Compound & Case & Theory & Volume [Å³/atom] & experiment \\
\hline
4H-Ag & initial space group P63/mmc & DFT-PBE & 17.8 & volume 18.04 Å³/atom (diffraction) \\